According to GAM, tetragonal Ga₅P₂AsSb₂ in I4̄m2, #119 (on the lattice of In5P2AsSb2) has a calculated band gap of 0.00 eV.
At the hybrid DFT (HSE06) level, monoclinic In₅P₂As₃ in Cm, #8 (at 1.5 GPa) shows a calculated band gap of 0.89 eV. Experiment gives In5P2As3 (alloy, F-43m) a band gap of 0.79 eV (film, 77 K, photoluminescence).
At the LDA+SOC level, Ni2AgIn in P4/mmm shows a calculated band gap of 0.00 eV.
At the hybrid DFT (HSE06) level, trigonal Ta₄CP₂N in P3̄m1, #164 shows a calculated band gap of 0.00 eV.
At the DFT (r2SCAN) level, rhombohedral CaBiSbTiO₆ in R3, #146 shows a calculated band gap of 2.86 eV.
At the QSGW level, alpha-silver gallate in R3̄m, #166 shows a calculated band gap of 2.86 eV. Experiment gives AgGaO2 (R-3m) a band gap of 2.5 eV (3-layer polytype, powder, diffuse reflectance).
At the DFT (r2SCAN) level, HfTi4Se10 in P-3m1 shows a calculated band gap of 0.00 eV.
According to TM, trigonal HfRuI₆ in P3̄1m, #162 has a calculated band gap of 1.33 eV.
At the HISS level, 4H-metallic silver in P6₃/mmc, #194 (+2.4% uniaxial strain along [11-20], other dimensions held) shows a calculated band gap of 0.00 eV. Measurements on unstrained Ag (Fm-3m) find a band gap of 0 eV (a metal, no gap).
At the non-SCC DFTB (tight binding) level, w-BN in P63mc (+0.5% biaxial strain in the (11-20) plane) shows a calculated band gap of 8.71 eV. In the lab, unstrained BN (hexagonal, P63/mmc) shows a band gap of 5.9 eV (direct).
According to N12-SX, tetragonal BaGeF₄ in P4/mmm, #123 has a calculated band gap of 4.60 eV.
At the hybrid DFT (HSE06) level, rhombohedral Ti₂NP in R3m, #160 (on the lattice of Ti2NAs) shows a calculated band gap of 0.00 eV.
According to GW (G₀W₀@r2SCAN), SnHf2SiO8 in Cmmm has a calculated band gap of 3.99 eV.
At the AM05 level, monoclinic K₂NaInI₄ in P2/m, #10 (+0.75% uniaxial strain along [010]) shows a calculated band gap of 2.81 eV.
According to DFT (r2SCAN), tetragonal germanium carbide in P4₂/mnm, #136 has a calculated band gap of 2.51 eV.
At the DD-RSH-CAM level, rhombohedral Ba₂La₄SO₇ in R3m, #160 (+3% biaxial strain in the (0001) plane) shows a calculated band gap of 5.64 eV.
According to CAM-B3LYP, trigonal Zr₃S₂Se₄ in P3m1, #156 has a calculated band gap of 3.50 eV.
According to B1WC, monoclinic MgZn₃Hg₂S₅Se in Cm, #8 has a calculated band gap of 1.57 eV.
At the DD-RSH-CAM level, trigonal CsGaSbH in P3m1, #156 shows a calculated band gap of 1.22 eV.
At the DFT (PBEsol) level, trigonal InAlP₂ in P3m1, #156 (-1.5% uniaxial strain along [0001]) shows a calculated band gap of 1.44 eV. As measured, Al0.5In0.5P (alloy, F-43m) has a smallest direct gap of 2.69 eV (film, 5 K).
At the HSEsol level, gamma-InSe in R3m (-1% biaxial strain in the (0001) plane) shows a calculated band gap of 1.23 eV. Experiment gives unstrained InSe (γ, R3m) a band gap of 1.29 eV.
At the hybrid DFT (HSE06) level, trigonal Ba₃STe₂ in P3̄m1, #164 shows a calculated band gap of 2.35 eV.
At the HSE06+D3 level, rhombohedral Ag₂TeBr₆ in R3̄, #148 shows a calculated band gap of 3.07 eV.
According to rVV10, hexagonal TiClI₃ in P6₃mc, #186 (at 1.5 GPa) has a calculated band gap of 1.40 eV.
At the hybrid DFT (HSE06) level, cubic MgLaScCd in F4̄3m, #216 shows a calculated band gap of 0.00 eV.
At the DFT (r2SCAN) level, monoclinic Mg₂La₂Ag₃AuGa₂ in C2, #5 shows a calculated band gap of 0.00 eV.
At the r2SCAN+rVV10+SOC level, Pb2Hg4Se3S3 in P1 (+2% biaxial strain in the (001) plane) shows a calculated band gap of 1.27 eV.
At the DFT (r2SCAN) level, orthorhombic ZrPt in Pmma, #51 (on the lattice of TiPt) shows a calculated band gap of 0.00 eV. In the lab, unstrained ZrPt (Cmcm) shows a band gap of 0 eV (a metal, no gap).
According to r2SCAN+D3(BJ)-ATM, MgLu2HfO6 in R-3 has a calculated band gap of 4.95 eV.
According to hybrid DFT (HSE06), monoclinic Ga₃AlN₃Sb in Cm, #8 (-2.4% biaxial strain in the (001) plane) (remark: doubtful) has a calculated band gap of 0.21 eV.
According to RS-DDH+SOC, monoclinic Mg₂La₂CuAgP₄ in Cm, #8 has a calculated band gap of 1.04 eV.
At the hybrid DFT (HSE06) level, monoclinic ScAl₃N₄ in Pm, #6 (+3% biaxial strain in the (100) plane) shows a calculated band gap of 4.37 eV.